Computed values

Crystal; Symmetry; System; Method; Theoretical E_gap [eV]; experiment
sodium indium aluminum selenide (Na2InAlSe4); I-4; -; WC; 1.87; -
Hf3TaNi4; P4/mmm; -; AM05; 0.00; -
PbGe4SiN8; I-4; -; HSE06; 2.70; -
Cr-Ru-Ir compound CrRu2Ir6; C2/m; under biaxial strain of +1.6% in the (001) plane; HSE06; 0.00; -
Pt2Ge2TeSe; P21; ε_[010] = -1%, uniaxial; HSE06; 0.60; -
silica; P21/c; -; GAM; 5.53; SiO2 (amorphous, fused silica): band gap 9.0 eV (298 K)
AgBC4PN3; R3m; -2.4% uniaxial strain along [11-20]; HSE06; 5.05; -
InSeCl7; P1; -; r²SCAN+rVV10; 3.18; -
PtAgIr6; P4/mmm; -; HSE06; 0.00; -
ruthenium silver fluoride (RuAgF6); P-31c; pressurized to 5 GPa; GW (G0W0@HSE06); 3.44; -
U-Ni-Ag-Sn compound U2NiAgSn2; P-6m2; -; HSE06; 0.00; -
In4Cu4Se7S; Imm2; -; LDA; 0.00; -
PdCsO6Br; P312; -; vdW-DF-cx; 1.13; -
Fe5Pt6Pd; Cmmm; -; r²SCAN; 0.00; -
ordered Cs0.75Na0.25Te; Immm; ε_[001] = -0.8%, uniaxial; HSE06; 1.07; -
carbon dioxide; R-3c; -; HSE12; 8.90; -
NbHfS3Te; P3m1; +1.5% [1-100] uniaxial strain, lateral dimensions fixed; rev-vdW-DF2; 0.00; -
Nb-Ga compound Nb3Ga4; Immm; -; r²SCAN; 0.00; -
W2VSnS8; Imm2; -2.25% biaxial strain in the (010) plane; BEEF-vdW; 0.00; -
scandium bismuth antimonide (Sc2BiSb); P3m1; P3m1-ordered, unlike-pair fraction 25%; HSE06; 0.00; -
Zr-Co-Al compound ZrCo2Al; P4/mmm; P4/mmm-ordered, unlike-pair fraction 33%; MS0; 0.00; -
antiperovskite Ca3SnO; Pm-3m; +1.5% biaxial strain in the (110) plane, other dimensions held; GW (G0W0@r²SCAN); 0.80; -
La3NbO7; Pnma; +2.4% biaxial strain in the (100) plane, other dimensions held; HISS; 5.24; unstrained La3NbO7 (phase not stated): band gap 3.9 eV (powder)
tetragonal lanthanum vanadate; -; ε_[100] = -2%, uniaxial; HSE06; 4.48; unstrained LaVO4 (monoclinic monazite, P21/c): band gap 3.5 eV (powder)
europium nickel antimonide (EuNi2Sb2); I4/mmm; -; HSE06; 0.00; -
manganese aluminum tin oxide (MnAl2SnO6); R3; -; LDA; 0.62; -
SnHg2S2Te; I4/mmm; pressurized to 3 GPa; HSE06; 0.00; -
iron titanium silicide (Fe4Ti3Si); Im-3m; -; HSE06; 0.00; -
C10H11NTe; P-1; at 4 GPa; DD-RSH-CAM; 4.27; -
gold gallium sulfide (Au2GaS3); Cc; -; HSE06; 0.00; -
lead tin selenide (Pb4SnSe5); R-3m; pressurized to 4.5 GPa; HSE06; 0.16; -
ruthenium nickel aluminum silicide (Ru2Ni3Al3Si2); Amm2; under biaxial strain of +3% in the (001) plane; r²SCAN+rVV10+SOC; 0.00; -